Formula & Space group & Case & Theory & Volume [Å³/atom] & experiment \\
\hline
SrAl$_{2}$Te$_{4}$ & I422, No. 97 & - & PET-OMat-S (machine-learned potential) & 34.2 & - \\
ordered TaW$_{1.5}$Mo$_{0.5}$C$_{3}$ & Cm, No. 8 & - & DFT-PBEsol & 10.6 & - \\
VTiC$_{2}$ & P4/mmm, No. 123 & - & PET-MAD-S 1.6 (machine-learned potential) & 9.6 & - \\
HfSnO$_{4}$ & Cmmm, No. 65 & -1.5% [010] uniaxial strain & DFT (LDA) & 12.0 & - \\
ordered Mg$_{0.5}$Zn$_{0.5}$O & Ama2, No. 40 & - & DFT-PBE & 12.8 & - \\
tetragonal Ruddlesden-Popper Sr$_{3}$Hf$_{2}$O$_{7}$ & - & +2.4% [110] uniaxial strain & CHGNet 0.3.0 (machine-learned potential) & 15.1 & - \\
ordered Ge$_{0.5}$Si$_{2.5}$N$_{4}$ & R$\bar{3}$m, No. 166 & - & GFN1-xTB (tight binding) & 9.2 & - \\
ordered Ta$_{0.25}$Nb$_{0.75}$N & P$\bar{6}$m2, No. 187 & -0.75% [0001] uniaxial strain & PET-OMAD-S (machine-learned potential) & 10.6 & - \\
TiSnS$_{3}$Se & P3m1, No. 156 & (0001)-plane biaxial strain: +2.4% & MACE-MPA-0+D3(BJ) (machine-learned potential) & 22.4 & - \\
CdZnTe2 & R3m & - & PET-MAD-S 1.6 (machine-learned potential) & 31.8 & - \\
AlZrTaC3 & C2/m & - & PW91 & 11.5 & - \\
Mg$_{2}$AsI & P3m1, No. 156 & - & PET-OMat-S (machine-learned potential) & 27.3 & - \\
RuCoAl2 & P4/mmm & -0.8% biaxial strain in the (001) plane & DFT-PBEsol & 12.2 & - \\
HfNF & F$\bar{4}$3m, No. 216 & - & PET-MAD-S 1.6+D3(BJ) (machine-learned potential) & 11.2 & - \\
CaBrCl & P2/m, No. 10 & (001)-plane biaxial strain: +2.4% & PBE+D3(BJ) & 29.8 & - \\
K$_{4}$CuAgP$_{2}$ & C2/m, No. 12 & (100)-plane biaxial strain: +1% & DFT-PBEsol & 26.7 & - \\
zinc-blende GaBi & F-43m & - & DFT-PBE & 33.4 & - \\
corundum-type Mg$_{4}$Ta$_{2}$O$_{9}$ & - & - & DFT-PBEsol & 10.8 & volume = 10.82 Å³/atom (diffraction) \\
ordered Zn$_{0.5}$Hg$_{0.5}$S$_{0.5}$Te$_{0.5}$ & P4/mmm, No. 123 & - & MACE-MPA-0 (machine-learned potential) & 23.8 & - \\
ordered InTe$_{0.5}$S$_{0.5}$ & P2$_{1}$/m, No. 11 & - & DFT-PBEsol & 27.7 & - \\
CoNi$_{7}$Si$_{3}$Ge & Pm, No. 6 & - & DFT-PBEsol & 10.8 & - \\
Sr$_{3}$Co$_{4}$Sb$_{4}$ & Fmm2, No. 42 & - & DFT-PBE & 22.5 & - \\
bcc Nb & - & - & DFT-r2SCAN & 18.0 & volume = 18.07 Å³/atom (diffraction) \\
ordered SnSe$_{0.5}$Te$_{0.5}$ & R$\bar{3}$m, No. 166 & - & PET-OMAD-S (machine-learned potential) & 28.6 & - \\